PBE run on CdHgTe2 in R3m, (11-20) surface, 9.4 Å film finished: calculated band gap = 0.90 eV
PBE run on beta-TaNO, (001) slab, 10.3 Å thick film finished: electron affinity = 5.06 eV
LDA run on monoclinic MoTe2, free-standing 2D crystal, 1L finished: work function = 4.69 eV [observed: MoTe2 (1T' (monoclinic), P21/m): work function 4.5 eV (film, UPS)]
PBE run on K2MgMnF6 in C2/m, (110) slab, 9.3 Å thick film finished: net magnetic moment = 0.50 μB per atom
rev-vdW-DF2 run on ordered W0.25Mo0.75S0.5Te1.5 in Pm finished: formation energy = -0.38 eV per atom
SevenNet-l3i5 (machine-learned potential) run on WMo2 in C2/m, (010) surface, 6.6 Å film finished: surface energy = 2.62 J/m²
PBEsol run on ordered Mg0.5Zn0.5 in Pmmn, (100) slab, 9.3 Å thick film (remark: doubtful) finished: density of states within about 0.2 eV of the Fermi level = 0.264 states/eV per atom
PBE+D3(BJ) run on TaReS4 in Pm finished: volume = 17.6 Å³ per atom
PW91 run on ordered Si1.5Ge0.5C in C2221 finished: hole mass (harmonic mean over directions) = 0.381 m_e
PBE run on NbV3O8 in P2/m finished: calculated band gap = 0.00 eV
PBE run on In2GaSn3 in I-4m2 (remark: doubtful: the cell and its end members may not have kept one structure) finished: energy of mixing from GaSn and InSn in the I-4m2 structure = 10.81 meV/atom
PBEsol run on 211 MAX phase Nb2AlC, (10-10) slab, 10.7 Å thick film finished: surface energy = 3.11 J/m²
PBEsol run on TiSe in Pnma, (100) slab, 6.4 Å thick film (remark: doubtful: the cells may differ in a second way, such as a distortion that only some of them made, so their differences needn't come from the stated change) finished: density of states within about 0.2 eV of the Fermi level = 0.911 states/eV per atom
MACE-MPA-0 (machine-learned potential) run on ordered Hf0.5Zr1.5NbN3 in P-6m2 finished: elastic constant C44 = 140.6 GPa, Poisson's ratio (Hill average) = 0.270
revPBE run on CoRhAl in P3m1 finished: density of states within about 0.2 eV of the Fermi level = 0.882 states/eV per atom, mean Fermi velocity = 2.970 10⁵ m/s, spin polarisation near the Fermi level = -37.39 %, largest spin moment on one atom = 1.018 μB
PBE run on Ba3TaTi2O9 in P-3m1, F_{O} center (next to 2 Ti), substituted fraction x = 1/18 finished: substitution energy = -0.06 eV
r2SCAN+SOC run on Ti3NbAl2C2 in P3m1, F_{C} center (next to 3 Nb and 3 Ti), substituted fraction x = 1/8 (remark: doubtful: it includes the strain energy of another functional's geometry) finished: substitution energy = -0.30 eV
LDA run on ZrN, (10-10)-oriented film, thickness ~8 Å, Nb replacing the outermost Zr atoms finished: density of states within about 0.2 eV of the Fermi level = 0.429 states/eV per atom
PBE run on Mo3CrN4 in P-3m1 (remark: doubtful) finished: density of states within about 0.4 eV of the Fermi level = 0.527 states/eV per atom
PBE run on Zr2Si in I4/mcm (remark: doubtful: it includes the strain energy of another functional's geometry) finished: formation energy = -0.78 eV per atom [observed: formation enthalpy -50 kcal/mol (CuAl2 type, 298 K)]
HSE06@PBE run on Mg3Zn3TeSe5 in P31m finished: calculated band gap = 2.67 eV
PBEsol run on NiCuAl, (110)-oriented film, thickness ~12 Å, Ga replacing the outermost Al atoms finished: calculated band gap = 0.00 eV
r2SCAN+rVV10 run on ordered Sn0.5Ge0.5BrI in P2/m, free-standing 2D crystal, thickness of 3 layers finished: cleavage energy = 0.20 J/m²
PBE run on Nb4AlTe8 in F-43m, (001) slab, 5.6 Å thick film finished: mean distance to the nearest neighbour = 2.732 Å, distance between the film's outermost nuclei = 3.769 Å, shortest distance between two atoms = 2.684 Å